{"formula": "LaTaO4", "sg": "P2_1/c", "experiment": "LaTaO4 (Cmc21): volume 13.61 Å³/atom (diffraction)", "xc": "r²SCAN", "average volume per atom [Å^3/atom]": 14}
{"formula": "Cu2MnHfS4", "sg": "I-42m", "xc": "r²SCAN", "average volume per atom [Å^3/atom]": 20}
{"formula": "Co3Ni4Pd", "sg": "C2/m", "xc": "r²SCAN", "elastic constant C11 [GPa]": 347, "elastic constant C12 [GPa]": 156, "elastic constant C13 [GPa]": 132, "elastic constant C22 [GPa]": 241, "elastic constant C23 [GPa]": 195, "elastic constant C33 [GPa]": 322}
{"formula": "Zr7Pt3", "sg": "P6_3mc", "xc": "r²SCAN", "unscreened Drude ħω_p [eV]": 1.43, "minimum unscreened plasma energy over polarizations [eV]": 1.35, "lowest-energy plasmon [eV]": 14.86, "Q_LSP (−ε′/ε″) at 633 nm": 0.17, "solar absorptance of an opaque sample [%]": 40, "visible light transmittance of a 10 nm film [%]": 24}